formula  symmetry  measured  functional  result
Tl2CeP2S7  P21/c  -  SCAN  lattice constant a 9.451 Å; lattice constant b 6.735 Å; lattice constant c 20.667 Å; cell angle β 108.74 degrees
potassium metavanadate  Pbcm  a = 5.176, b = 10.794, c = 5.68 Å (diffraction, on the paper's own axes)  r2SCANh  lattice constant a 5.186 Å; lattice constant b 10.670 Å; lattice constant c 5.640 Å
LaRh intermetallic  Cmcm  -  AM05  lattice constant a 3.921 Å; lattice constant b 11.225 Å; lattice constant c 4.110 Å
rhodium silicide (Rh2Si)  Pnma  a = 5.41, b = 3.93, c = 7.38 Å (X-ray diffraction, on the paper's own axes)  RPBE  lattice constant a 5.527 Å; lattice constant b 3.975 Å; lattice constant c 7.455 Å
Na2ZnGe2S6  Cc  -  revTPSS  lattice constant a 7.387 Å; lattice constant b 12.432 Å; lattice constant c 11.551 Å; cell angle β 101.16 degrees
bismuth copper oxyselenide  P4/nmm  a = 3.927, c = 8.929 Å (ZrCuSiAs type)  RPBE  lattice constant a 3.990 Å; lattice constant c 9.242 Å
strontium magnesium tin selenide (SrMgSnSe4)  Fdd2  a = 21.76, b = 21.858, c = 13.406 Å (293 K, diffraction, on the paper's own axes)  revPBE  lattice constant a 22.409 Å; lattice constant b 22.677 Å; lattice constant c 13.683 Å
α-dibismuth trimolybdenum dodecaoxide  -  -  AM05  lattice constant a 7.721 Å; lattice constant b 11.474 Å; lattice constant c 11.958 Å; cell angle β 113.87 degrees
OsSb2  Pnnm  a = 5.941, b = 6.687, c = 3.211 Å (diffraction, on the paper's own axes)  r2SCAN+D4  lattice constant a 5.953 Å; lattice constant b 6.705 Å; lattice constant c 3.228 Å
Zn2PN3  Cmc21  a = 9.418, b = 5.44, c = 4.948 Å (powder X-ray diffraction, on the paper's own axes)  revPBE+D3  lattice constant a 9.306 Å; lattice constant b 5.441 Å; lattice constant c 4.934 Å
B27 iron monoboride  -  a = 5.501, b = 2.948, c = 4.06 Å (powder X-ray diffraction, on the paper's own axes)  revPBE  lattice constant a 5.446 Å; lattice constant b 2.955 Å; lattice constant c 4.011 Å
MnGeP2  I-42d  -  PBE+U  lattice constant a 5.713 Å; lattice constant c 10.760 Å
cadmium orthosilicate  Fddd  a = 6.011 Å (single crystal, single-crystal X-ray diffraction, on the paper's own axes)  BEEF-vdW  lattice constant a 6.118 Å; lattice constant b 10.029 Å; lattice constant c 12.010 Å
Li2In2GeSe6  Cc  a = 12.723, b = 7.453, c = 12.67 Å (single crystal, 296 K, single-crystal diffraction, on the paper's own axes)  vdW-DF2  lattice constant a 13.315 Å; lattice constant b 7.720 Å; lattice constant c 13.246 Å; cell angle β 110.26 degrees
Tl2O  R-3m  a = 3.516, c = 37.67 Å (trigonal)  DFT (PBEsol)  lattice constant a 3.505 Å; lattice constant c 37.847 Å
iridarsenite (iridium diarsenide)  P21/c  a = 6.055, b = 6.072, c = 6.159 Å (powder, on the paper's own axes)  r2SCAN+rVV10  lattice constant a 6.071 Å; lattice constant b 6.082 Å; lattice constant c 6.172 Å; cell angle β 112.98 degrees
zinc-blende InAs  F-43m  a = 6.06 Å (unstrained)  BEEF-vdW  lattice constant a 6.231 Å
trogtalite (cobalt diselenide)  -  a = 5.85 Å (C2 (pyrite type))  MS2  lattice constant a 5.847 Å
carlinite (thallium(I) sulfide)  -  a = 12.2, c = 18.17 Å (distorted anti-CdI2 type, synthetic)  revTPSS  lattice constant a 12.228 Å; lattice constant c 18.127 Å
magnesite (magnesium carbonate)  R-3c  a = 4.633, c = 15.016 Å (magnesite)  hybrid DFT (HSE06)  lattice constant a 4.636 Å; lattice constant c 15.080 Å
monoclinic CuO  C2/c  a = 4.684, b = 3.423, c = 5.129 Å (monoclinic tenorite, 300 K, X-ray diffraction, on the paper's own axes)  revTPSS  lattice constant a 4.402 Å; lattice constant b 3.772 Å; lattice constant c 5.135 Å; cell angle β 97.94 degrees
tetragonal europium orthovanadate  I41/amd  a = 7.237, c = 6.367 Å (zircon)  DFT (PBE)  lattice constant a 7.339 Å; lattice constant c 6.412 Å
β-tungsten oxide (W10O29)  -  a = 12.08, b = 3.782, c = 23.62 Å (polycrystal, powder X-ray diffraction, on the paper's own axes)  r2SCAN+D3  lattice constant a 12.051 Å; lattice constant b 3.773 Å; lattice constant c 23.662 Å; cell angle β 94.40 degrees
KEuSiS4  P21  -  r2SCAN0  lattice constant a 6.495 Å; lattice constant b 6.653 Å; lattice constant c 8.596 Å; cell angle β 107.17 degrees
strontium chromium oxide (Sr3Cr2O8)  R-3m  a = 5.562, c = 20.221 Å (diffraction)  revPBE+D3  lattice constant a 5.585 Å; lattice constant c 20.237 Å
InI  Cmcm  a = 4.75, b = 12.76, c = 4.91 Å (diffraction, on the paper's own axes)  BEEF-vdW  lattice constant a 4.915 Å; lattice constant b 13.473 Å; lattice constant c 5.110 Å
vanadium(III) oxychloride  Pmmn  a = 3.3, b = 3.78, c = 7.91 Å (diffraction, on the paper's own axes)  rVV10  lattice constant a 3.330 Å; lattice constant b 3.747 Å; lattice constant c 7.866 Å
C15 LaPt2  -  a = 7.776 Å (C15)  DFT (r2SCAN)  lattice constant a 7.823 Å
corundum-type titanium(III) oxide  R-3c  a = 5.14, c = 13.58 Å (D5_1 type (corundum))  BLYP  lattice constant a 5.156 Å; lattice constant c 14.098 Å
D-type erbium(III) sulfide  -  -  DFT (r2SCAN)  lattice constant a 10.069 Å; lattice constant b 3.972 Å; lattice constant c 17.498 Å; cell angle β 98.62 degrees
cesium silver vanadium sulfide (Cs2AgVS4)  Fddd  a = 5.846, b = 13.943, c = 24.241 Å (on the paper's own axes)  DFT (r2SCAN)  lattice constant a 5.845 Å; lattice constant b 14.144 Å; lattice constant c 24.481 Å
MoB-type tungsten monoboride  -  a = 3.11, c = 16.92 Å (tetragonal)  r2SCANh  lattice constant a 3.121 Å; lattice constant c 16.885 Å